GFN1-xTB (tight binding) run on GaAl4PAs4 (R3m), (0001) in-plane biaxial strain of +1% finished: volume = 22.3 Å³ per atom
GFN1-xTB (tight binding) run on Sn2Si3CGe4 (Imm2), (001) in-plane biaxial strain of +1% finished: volume = 21.8 Å³ per atom
Stillinger-Weber (force field) run on zincblende cadmium telluride (F-43m), (110) in-plane biaxial strain of +0.5% finished: volume = 34.7 Å³ per atom; vs experiment: unstrained CdTe (F-43m): volume = 34.01 Å³/atom (diffraction)
PBE run on cubic dicalcium germanide, (001) in-plane biaxial strain of +1.5% finished: volume = 32.0 Å³ per atom; vs experiment: unstrained Ca2Ge (P63mc): volume = 31.39 Å³/atom (diffraction)
CHGNet 0.3.0 (machine-learned potential) run on Cd5HgSe3Te3 (Cm), -0.5% uniaxial strain along [100] finished: volume = 33.2 Å³ per atom
MEAM (force field) run on iron palladium (FePd) (R-3m), (0001) in-plane biaxial strain of -3% finished: volume = 13.3 Å³ per atom
PBEsol run on zincblende gallium phosphide, 3 GPa finished: volume = 19.4 Å³ per atom; vs experiment: GaP (F-43m) at ambient pressure: volume = 20.24 Å³/atom (diffraction)
PBE run on ordered Ga0.5Al0.5N (P3m1), (0001) in-plane biaxial strain of +1.2% finished: volume = 11.4 Å³ per atom
PBE+D3(BJ) run on BaTl2 (P6/mmm) (remark: doubtful: it relaxed to a cell whose proportions differ from the given one's by over 8%) finished: volume = 33.5 Å³ per atom
PBE run on Cs2HF (R-3m), uniaxial strain ε = +2.4% along [0001] finished: volume = 31.0 Å³ per atom
PBE+D3(BJ) run on NaGa4 (I4/mmm), (001) in-plane biaxial strain of -3.6% finished: volume = 18.6 Å³ per atom; vs experiment: unstrained NaGa4 (I4/mmm): volume = 19.96 Å³/atom (diffraction)
PBEsol run on Sn2GeTe3 (P-3m1), uniaxial strain ε = +2% along [0001] finished: volume = 29.4 Å³ per atom
PBE run on ZrSi5N8 (Pm), (010) in-plane biaxial strain of +1.5% finished: volume = 12.0 Å³ per atom
PET-OMAD-S (machine-learned potential) run on InGa (Aem2) finished: volume = 23.6 Å³ per atom
PET-MAD-S 1.6 (machine-learned potential) run on KCdSb (P4/nmm), -3% biaxial strain in the (001) plane finished: volume = 30.8 Å³ per atom
PBE run on Cs2NaBiI6 (I4/mmm) finished: volume = 49.2 Å³ per atom
PBEsol run on ordered Ga0.5Al0.5Sb (P3m1) finished: volume = 29.0 Å³ per atom
PBE run on Ta3Mo2VC6 (Pm), -4.5% biaxial strain in the (100) plane finished: volume = 10.1 Å³ per atom
PBEsol run on Zr4VC5 (R-3m), (0001) in-plane biaxial strain of +0.75% finished: volume = 12.0 Å³ per atom
PBEsol run on Ba3ZrTi2O9 (P4mm), uniaxial strain ε = +1% along [001] finished: volume = 13.4 Å³ per atom
r²SCAN run on InAlPSb (Pmm2), (010) in-plane biaxial strain of +0.75% finished: volume = 27.5 Å³ per atom
SevenNet-l3i5 (machine-learned potential) run on ordered Ge0.5Si2.5N4 (I-4), (001) in-plane biaxial strain of +0.8% finished: volume = 10.1 Å³ per atom
RPBE run on rocksalt lithium bromide (Fm-3m), 5 GPa finished: volume = 18.9 Å³ per atom; vs experiment: LiBr (Fm-3m) at ambient pressure: volume = 20.81 Å³/atom (diffraction)
PBEsol run on HfTiCSi (Pmn21), (001) in-plane biaxial strain of -2.4% finished: volume = 12.9 Å³ per atom